Relaxed structures from a DFT study of In2O3 (Ia-3) with Te on 3.12% of the In sites (9.5×10²⁰ cm⁻³); periodic array of neutral dopants, site beside 6 O, at the undoped r2SCAN lattice

They can include metastable forms, forms that only their symmetry keeps from distorting, and reference structures, such as a clean host or a free molecule. Many lattices were held, and may come from another functional.

A doped cell (31 In, 48 O and 1 Te atoms), relaxed in r2SCAN on the undoped crystal's lattice:
80
Lattice="10.1568 0 0 0 10.1568 0 0 0 10.1568" pbc="T T T"
In 0.006 0.006 0.006
In 7.604 2.179 0.016
In 2.539 2.874 0.005
In 0.024 5.089 0.024
In 5.048 5.075 0.029
In 7.609 7.308 0.044
In 2.544 7.965 0.005
In 5.075 10.153 0.004
O 3.655 1.339 0.969
O 6.501 3.741 0.966
O 1.432 6.423 0.971
O 8.738 8.829 0.975
O 9.184 1.43 1.337
O 0.969 3.654 1.34
O 6.048 6.501 1.332
O 4.111 8.73 1.338
O 6.415 0.965 1.428
O 3.733 4.1 1.436
O 8.819 6.054 1.419
O 1.342 9.189 1.425
In 5.076 2.533 2.2
In 0.009 7.628 2.203
In 2.883 0 2.539
In 7.959 0 2.539
In 2.198 5.078 2.539
In 7.281 5.078 2.539
In 0.009 2.529 2.876
In 5.076 7.624 2.878
O 3.733 6.057 3.643
O 1.342 0.968 3.653
O 4.111 1.427 3.74
O 6.048 3.656 3.746
O 8.819 4.103 3.659
O 0.969 6.503 3.739
O 9.184 8.727 3.741
O 6.415 9.191 3.65
O 8.738 1.328 4.103
O 1.432 3.734 4.107
O 6.501 6.415 4.112
O 3.655 8.818 4.109
In 7.609 2.849 5.035
In 5.048 5.081 5.05
In 5.075 0.004 5.074
In 2.544 2.192 5.073
In 0.024 5.068 5.055
In 2.539 7.283 5.073
In 7.604 7.978 5.062
In 0.006 10.15 5.072
O 8.719 6.407 6.037
O 1.429 8.818 6.049
O 6.494 1.362 6.057
O 3.67 3.733 6.052
O 0.968 1.424 6.412
O 9.173 3.635 6.415
O 4.106 6.496 6.416
O 6.049 8.741 6.417
O 3.732 0.962 6.501
O 6.431 4.13 6.517
O 1.323 6.046 6.504
O 8.816 9.172 6.502
In 5.048 2.511 7.291
In 0.021 7.641 7.275
In 2.196 0 7.618
In 7.281 0 7.618
In 2.876 5.078 7.618
Te 7.936 5.078 7.618
In 5.048 7.646 7.944
In 0.021 2.516 7.961
O 8.816 0.985 8.733
O 1.323 4.111 8.732
O 6.431 6.027 8.719
O 3.732 9.194 8.734
O 6.049 1.415 8.818
O 4.106 3.661 8.819
O 9.173 6.522 8.82
O 0.968 8.732 8.824
O 1.429 1.339 9.186
O 8.719 3.75 9.199
O 3.67 6.423 9.183
O 6.494 8.795 9.178

A doped cell (31 In, 48 O and 1 Te atoms), relaxed in r2SCAN on the undoped crystal's lattice:
80
Lattice="10.1568 0 0 0 10.1568 0 0 0 10.1568" pbc="T T T"
Te 0 0 0
In 5.078 0 0
In 2.556 2.896 0.007
In 0 5.078 0
In 5.078 5.078 0
In 2.579 7.926 0.013
O 3.649 1.336 0.965
O 6.499 3.751 0.976
O 1.419 6.428 0.98
O 8.731 8.832 0.972
O 9.184 1.426 1.325
O 0.965 3.649 1.336
O 6.042 6.51 1.338
O 4.096 8.737 1.348
O 6.428 0.98 1.419
O 3.738 4.11 1.427
O 8.809 6.06 1.42
O 1.325 9.184 1.426
In 5.074 2.546 2.203
In 10.143 7.577 2.231
In 2.203 5.074 2.546
In 7.271 5.086 2.547
In 2.896 0.007 2.556
In 7.926 0.013 2.579
In 0.007 2.556 2.896
In 5.071 7.61 2.886
O 1.336 0.965 3.649
O 8.819 4.115 3.647
O 4.11 1.427 3.738
O 6.048 3.655 3.737
O 3.737 6.048 3.655
O 9.177 8.738 3.728
O 6.406 9.181 3.657
O 0.976 6.499 3.751
O 8.737 1.348 4.096
O 1.427 3.738 4.11
O 6.502 6.42 4.109
O 3.647 8.819 4.115
In 0 0 5.078
In 5.078 0 5.078
In 2.546 2.203 5.074
In 7.61 2.886 5.071
In 0 5.078 5.078
In 5.078 5.078 5.078
In 2.547 7.271 5.086
In 7.611 7.954 5.082
O 6.51 1.338 6.042
O 3.655 3.737 6.048
O 8.73 6.419 6.046
O 1.42 8.809 6.06
O 0.98 1.419 6.428
O 9.181 3.657 6.406
O 4.109 6.502 6.42
O 6.046 8.73 6.419
O 3.751 0.976 6.499
O 6.42 4.109 6.502
O 1.338 6.042 6.51
O 8.821 9.191 6.508
In 5.086 2.547 7.271
In 10.15 7.601 7.26
In 2.886 5.071 7.61
In 7.954 5.082 7.611
In 2.231 10.143 7.577
In 7.26 10.15 7.601
In 0.013 2.579 7.926
In 5.082 7.611 7.954
O 8.832 0.972 8.731
O 1.348 4.096 8.737
O 6.419 6.046 8.73
O 3.728 9.177 8.738
O 6.06 1.42 8.809
O 4.115 3.647 8.819
O 9.191 6.508 8.821
O 0.972 8.731 8.832
O 1.426 1.325 9.184
O 8.738 3.728 9.177
O 3.657 6.406 9.181
O 6.508 8.821 9.191
In 7.577 2.231 10.143
In 7.601 7.26 10.15

A doped cell (31 In, 48 O and 1 Te atoms), relaxed in r2SCAN on the undoped crystal's lattice:
80
Lattice="10.1568 0 0 0 10.1568 0 0 0 10.1568" pbc="T T T"
In 2.541 2.878 0.024
In 7.597 7.255 0.012
In 5.1 10.154 0.008
O 3.661 1.339 0.962
O 6.496 3.744 0.969
O 1.413 6.473 0.999
O 8.635 8.747 1.131
O 9.322 1.313 1.23
O 0.962 3.661 1.339
O 6.022 6.501 1.342
O 1.23 9.322 1.313
O 6.473 0.999 1.413
O 3.73 4.106 1.429
O 8.811 6.018 1.423
O 4.052 8.743 1.353
In 5.083 2.546 2.202
In 10.1 7.575 2.247
In 2.878 0.024 2.541
In 2.202 5.083 2.546
In 7.266 5.081 2.545
In 7.923 10.141 2.591
In 0.024 2.541 2.878
In 5.063 7.611 2.886
O 8.823 4.096 3.632
O 1.339 0.962 3.661
O 4.106 1.429 3.73
O 6.047 3.66 3.736
O 3.736 6.047 3.66
O 0.969 6.496 3.744
O 6.391 9.177 3.664
O 9.192 8.733 3.791
O 8.743 1.353 4.052
O 1.429 3.73 4.106
O 6.505 6.421 4.11
O 3.632 8.823 4.096
In 10.154 0.008 5.1
In 2.546 2.202 5.083
In 7.611 2.886 5.063
In 5.083 5.083 5.083
In 10.154 5.072 5.068
In 2.545 7.266 5.081
In 7.612 7.954 5.098
In 5.068 10.154 5.072
O 6.501 1.342 6.022
O 3.66 3.736 6.047
O 8.736 6.417 6.049
O 1.423 8.811 6.018
O 9.177 3.664 6.391
O 4.11 6.505 6.421
O 6.049 8.736 6.417
O 3.744 0.969 6.496
O 0.999 1.413 6.473
O 6.421 4.11 6.505
O 1.342 6.022 6.501
O 8.829 9.197 6.538
In 5.081 2.545 7.266
In 0.012 7.597 7.255
In 7.255 0.012 7.597
In 2.886 5.063 7.611
In 7.954 5.098 7.612
In 2.247 10.1 7.575
In 10.141 2.591 7.923
In 5.098 7.612 7.954
O 8.747 1.131 8.635
O 1.353 4.052 8.743
O 6.417 6.049 8.736
O 1.131 8.635 8.747
O 3.791 9.192 8.733
O 6.018 1.423 8.811
O 4.096 3.632 8.823
O 9.197 6.538 8.829
O 8.733 3.791 9.192
O 3.664 6.391 9.177
O 6.538 8.829 9.197
O 1.313 1.23 9.322
In 7.575 2.247 10.1
In 2.591 7.923 10.141
Te 10.105 10.105 10.105
In 0.008 5.1 10.154
In 5.072 5.068 10.154

A doped cell at another concentration (In15TeO24), relaxed in r2SCAN on the undoped crystal's lattice:
{"group": "C2", "cell": {"a": 14.364, "b": 10.157, "c": 10.157, "beta": 135.0}, "sites": [["In", "2a", 0, 0.4665, 0], ["In", "2b", 0, 0.0333, 0.5], ["In", "2b", 0, 0.5332, 0.5], ["In", "4c", 0.0311, 0.2521, 0.7788], ["In", "4c", 0.0329, 0.7486, 0.2844], ["In", "4c", 0.2459, 0.4996, 0.9655], ["In", "4c", 0.2474, 0.7521, 0.7462], ["In", "4c", 0.2485, 0.5016, 0.4632], ["In", "4c", 0.2487, 0.2485, 0.7507], ["O", "4c", 0.1063, 0.116, 0.0142], ["O", "4c", 0.1085, 0.8825, 0.5109], ["O", "4c", 0.1087, 0.6204, 0.2033], ["O", "4c", 0.1098, 0.3821, 0.7052], ["O", "4c", 0.1188, 0.1546, 0.48], ["O", "4c", 0.1188, 0.3458, 0.259], ["O", "4c", 0.1204, 0.6542, 0.7604], ["O", "4c", 0.1212, 0.8462, 0.9757], ["O", "4c", 0.1532, 0.3868, 0.0223], ["O", "4c", 0.1535, 0.11, 0.7885], ["O", "4c", 0.1541, 0.6097, 0.5224], ["O", "4c", 0.1569, 0.8918, 0.2885], ["Te", "2a", 0, 0.9696, 0]]}

A doped cell at another concentration (In15TeO24), relaxed in r2SCAN on the undoped crystal's lattice:
{"group": "R-3", "cell": {"a": 14.364, "c": 8.796}, "sites": [["In", "9e", 0, 0.5, 0], ["In", "18f", 0.011, 0.7692, 0.0227], ["In", "18f", 0.072, 0.1777, 0.6423], ["O", "18f", 0.0002, 0.7291, 0.2628], ["O", "18f", 0.0093, 0.4824, 0.754], ["O", "18f", 0.0636, 0.1638, 0.39], ["O", "18f", 0.0723, 0.9176, 0.8833], ["Te", "3a", 0, 0, 0]]}

A doped cell at another concentration (15 In, 24 O and 1 Te atoms), relaxed in r2SCAN on the undoped crystal's lattice:
40
Lattice="-5.0784 5.0784 5.0784 5.0784 -5.0784 5.0784 5.0784 5.0784 -5.0784" pbc="T T T"
In 2.849 5.05 -2.495
O 6.02 1.421 -1.341
O 4.103 3.636 -1.28
O 3.683 6.409 -1.046
O 1.312 1.226 -0.836
In 7.59 2.243 -0.058
In 2.536 2.871 0.042
In 5.07 5.08 0.017
O 3.67 1.339 0.955
O 1.416 6.478 0.971
O -0.824 1.311 1.217
O 1.226 -0.823 1.301
O 0.964 3.67 1.33
O 6.478 0.98 1.407
O -1.334 6.023 1.413
O 3.747 4.117 1.463
In 5.1 2.529 2.174
In -0.047 7.589 2.234
In 2.872 0.051 2.527
In 2.183 5.1 2.52
In 5.051 -2.485 2.839
In 0.051 2.536 2.863
O 3.661 6.228 3.541
O -1.271 4.102 3.628
O 6.41 -1.036 3.673
O 1.339 0.963 3.66
O 4.117 1.472 3.738
O 6.224 3.553 3.656
O 3.637 -1.27 4.095
O 1.473 3.746 4.109
In -2.485 2.848 5.041
Te 5.027 5.025 5.018
In 5.08 0.025 5.062
In 2.529 2.183 5.091
In 0.025 5.069 5.072
O 1.422 -1.334 6.014
O 3.556 3.664 6.214
O -1.038 3.682 6.401
O 0.98 1.417 6.468
In 2.243 -0.047 7.582
